DFT results

Compound  Symmetry  System  Functional  Result  expt.
TiSn₂Te₂Se₄  C2/m, No. 12  (001) in-plane biaxial strain of -2%  HSE06  computed energy band gap 0.00 eV  -
CsNaOsO4  I-4  +2% uniaxial strain along [001]  HSE06  me* 4.57 mₑ  -
LaFeO₃ (lanthanum ferrite)  R3̄c, No. 167  -  PBEsol  cell volume per atom 11.3 Å^3/atom  LaFeO3 (Pnma): volume = 12.10 Å³/atom (50 K, diffraction)
MnNi10  C2/m  -  PBEsol+SOC  density of states N(E) averaged over approximately EF ± 0.4 eV 1.446 states/eV per atom; highest spin moment of any atom 3.024 Bohr magnetons; largest orbital moment magnitude on any atom 0.048 Bohr magnetons  -